Simulation summary

Task: estimate the PBE+D3(BJ) result for orthorhombic MgZn3F8 (space group Immm, #71) (remark: doubtful: it includes the strain energy of another functional's geometry).
Answer: E_f -2.56 eV atom⁻¹

Q: What does PET-MAD-S 1.6 (machine-learned potential) give for GaAl3N4 (space group R-3m)?
A: The average lattice thermal conductivity at 300 K is 16.36 W m⁻¹ K⁻¹, the in-plane (⊥ c) lattice thermal conductivity at 300 K is 19.12 W m⁻¹ K⁻¹, the c-axis κ_lat at 300 K is 10.85 W m⁻¹ K⁻¹ and the isotropic average of the lattice thermal conductivity tensor at 300 K in the absence of isotopic disorder is 16.43 W m⁻¹ K⁻¹.

Task: estimate the LDA result for trigonal TiSi2C3 (space group P3m1, #156) (remark: doubtful).
Answer: electron effective mass m* 0.94 m_e

Q: What does HSE06@PBE give for ZnTe (space group F-43m) (+0.5% biaxial strain in the (111) plane)?
A: The calculated E_gap is 2.14 eV.
In the lab, unstrained ZnTe (F-43m) shows a band gap of 2.3 eV (300 K).

Q: What does PBEsol give for ScY2GaN4 (space group R-3m) (on the lattice of ScIn2GaN4)?
A: The mean NN distance is 2.223 Å and the average Y-site bond length (6 nearest neighbors) is 2.315 Å.

Q: What does PBEsol give for hexagonal LaAuGa (space group P6_3/mmc, #194)?
A: The density of states N(E) averaged over approximately E_F ± 0.2 eV is 0.724 states/eV per atom, the Hill shear modulus is 37.21 GPa, the modulus of elasticity (Hill average) is 96.66 GPa, the direction-averaged Drude plasma frequency is 4.347 eV, the Drude plasma frequency for light polarized in the basal plane is 3.553 eV and the Drude plasma energy ħω_p along the c axis is 5.607 eV.

Q: What does r2SCAN give for Cu (space group Fm-3m)?
A: The density of states N(E) averaged over approximately E_F ± 0.4 eV is 0.303 states/eV per atom.

Task: estimate the r2SCAN result for vacancy-ordered double perovskite Rb2ZrCl6.
Answer: atomic volume 29.4 Å³ per atom
As measured, it has a volume of 29.29 Å³/atom (diffraction).